GaAs with 1.1×10¹⁵ cm⁻³ Zn at +0.27% strain was studied in VASP (r2SCAN), where its binding energy equals 24.5 meV, its rms radius equals 4.01 nm and its freeze-out temperature equals 54.3 K.
C₃Nb₂Pb₂Zr₂ (#164) (spin polarisation off) was studied in r2SCAN+rVV10, where its volume equals 16.9 Å³/atom.
Within r2SCAN+rVV10, AgTe2I (P21/c) is found to have an energy of formation of -0.15 eV/atom.
K₅N₁₆Nb₈Rb₃ (#2) (share: 20) was studied in PBE0 with 20% exact exchange, where its band gap by PBE0 with 20% exact exchange equals 3.46 eV.
Within r²SCAN, AgAu₂Th (#59) is found to have an energy of formation of -0.56 eV/atom.
Within VASP (PBE), ⅔ NC + ⅓ P on the C face of 3C-SiC(111) at +2.5% strain (remark: counted from the hydrogen-terminated face) is found to have an added surface stress of -5.57 N/m.
Within GGA-PBE, a B₂Ir₂Zn(001) slab (#139) is found to have a surface energy of 1.92 J/m2.
a half-Heusler AgAsMg(111) slab was studied in GGA-PBE, where its surface energy equals 0.46 J/m2.
Within GGA-PBEsol, the anion-first Ga₃InPAs₃/InAs interface with InAs under −1% strain is found to have a size of the barrier's strain of 5.50 %.
an In₂Rh(111) slab (#70) was studied in r²SCAN, where its surface energy equals 0.92 J/m2.
Within r²SCAN, AlNbNi₆ (#225) is found to have a volume of 11.5 Å³/atom.
Within r²SCAN, GdPdSb₂ (#129) is found to have a volume of 23.9 Å³/atom.
Within r²SCAN, Ca3Al2As4 (C2/c) is found to have a net moment of 0.00 μB/atom.
AsCdS₃Tl (#64) was studied in DD-RSH-CAM, where its calculated band gap by DD-RSH-CAM equals 2.64 eV.
As measured, SnTe (Fm-3m) has a volume of 31.45 Å³/atom (diffraction). Within r2SCAN+rVV10, tin telluride (#62) is found to have a volume of 32.2 Å³/atom.
SrCuBi (P63/mmc) was studied in r2SCAN+rVV10, where its net moment equals 0.00 μB/atom.
Within GGA-PBE, a BeIr₂(211) slab (#140) is found to have a work function of 5.19 eV.
When Ni2Si (Pnma) is measured, the density is 7.2 g/cm³ (290 K). Within r²SCAN, dinickel silicide (#189) is found to have a density of 7.51 g/cm³, an energy above competing phases of -42 meV/atom, a cohesive energy of 5.18 eV/atom and a states at Fermi level of 0.30 per eV per atom.
RuPtP (Pnma) was studied in r²SCAN, where its net moment equals 0.00 μB/atom.
Within BEEF-vdW, Ca₂PdSr (#63) is found to have a density of 3.28 g/cm³ and a states at Fermi level of 0.51 per eV per atom.
Interstitial H in Sr2P2Se6 (P21/c) was studied in r2SCAN+rVV10, against HSE06's band edges, where its defect's deepest level, from the nearer band edge equals 1.58 eV, its defect's donor level, below the conduction-band bottom equals 1.59 eV and its interstitial hydrogen's acceptor level above the valence-band top equals 1.58 eV.
a Pb₃Sn(100) slab (#221) was studied in r2SCAN+rVV10, where its surface energy equals 0.48 J/m2.
Within r2SCAN+rVV10, CuSiSr (#194) is found to have a volume of 22.4 Å³/atom.
BiPb₄Th (#63) was studied in r2SCAN+rVV10, where its net moment equals 0.00 μB/atom.
CuGaI₄ (#82) was studied in the study of doping limits (r2SCAN, against HSE06's band edges), where its p-type doping limit above the valence-band top equals -0.09 eV, its n-type doping limit below the conduction-band bottom equals 1.45 eV and its higher doping limit equals 1.45 eV.
BPd₉ (#162) was studied in GGA-PBEsol, where its energy of formation equals -0.13 eV/atom.
Ni₃S₅Ti (#156) was studied in GGA-PBE, where its net moment equals 0.00 μB/atom.
Mo₂O₁₁V₂ (#44) was studied in HSE, where its calculated least direct gap equals 3.44 eV.
In experiments on BAsO4 (I-4), the density is 3.64 g/cm³ (tetragonal, 298 K). cristobalite-type boron arsenate was studied in r2SCAN+rVV10, where its density equals 3.71 g/cm³, its energy above competing phases equals -52 meV/atom and its cohesive energy equals 5.32 eV/atom.
Within r²SCAN, Cu₂GeMg₂Zn (#12) is found to have a density of 5.72 g/cm³, an energy above competing phases of 84 meV/atom, a cohesive energy of 2.90 eV/atom and a states at Fermi level of 0.28 per eV per atom.
Within r²SCAN, cubic Laves phase Mg₂Nd is found to have an energy of formation of -0.13 eV/atom.
Within VASP (r2SCAN), Ge-doped GaAs (1×10¹⁵ cm⁻³) under +0.5% strain is found to have a binding energy of 25.7 meV, a rms radius of 3.71 nm and a freeze-out temperature of 57.6 K.